Simulation summary

orthorhombic LiPdGeO$_4$ (Imma, No. 74) by r2SCAN meta-GGA → number of 2p electrons per oxygen atom in filled states 5.0, barycentre of the filled part of the O 2p band referenced to the valence band edge E$_v$ -4.27 eV
monoclinic Ba$_3$CrTi$_2$O$_9$ (C2/m, No. 12) by r2SCAN+U → formation energy per atom -3.1 eV atom⁻¹
orthorhombic Ca$_2$Al$_3$Ge (Pmm2, No. 25) by r2SCAN meta-GGA (remark: metallic, and in good metals electrons carry most of the heat) → K/μ 1.39, longitudinal wave speed c$_L$ 5.94 km s⁻¹, v$_t$ 3.60 km s⁻¹, average elastic wave velocity v$_m$ 3.98 km s⁻¹, Debye characteristic temperature 410 K, κ$_{min}$ 0.88 W/m-K
rhombohedral LaNb$_2$Ni$_9$ (R$\bar{3}$m, No. 166) by r2SCAN meta-GGA → resistivity–mean free path product along the worst axis 21.1 ×10⁻¹⁶ Ω m²
orthorhombic VAl (Cmmm, No. 65) by r2SCAN meta-GGA → number of 3d electrons per vanadium atom in filled states 4.0, occupied V 3d band center relative to the Fermi level -1.92 eV, number of 3p electrons per aluminum atom in filled states 2.4, occupied Al 3p band center relative to the Fermi level -3.84 eV
orthorhombic ScZr$_2$NiAg$_2$Al$_3$ (Amm2, No. 38) by r2SCAN meta-GGA → bare Drude plasma energy 2.81 eV, lowest bare plasma energy over all polarisations 2.14 eV, lowest-energy plasmon 14.03 eV, −Re(ε)/Im(ε) at a wavelength of 633 nm 0.05, solar absorptance of an opaque sample 44 %, luminous transmittance of a 10 nm thick film 26 %
SbAs (P213) by HSE06 hybrid DFT → computed E$_g$^dir 0.89 eV, computed electronic band gap E$_g$ with SOC included 0.80 eV, computed E$_g$^dir (with SOC) 0.86 eV [experiment: SbAs (R3m): band gap 0 eV (metallic, no gap)]
orthorhombic CaZnH$_4$ (Cmcm, No. 63) by r2SCAN shifted to the HSE06 gap → index of refraction for a-polarized light (589 nm) 1.95, refractive index n$_b$ at 589 nm 2.02, refractive index at 589 nm for light polarized along c 1.92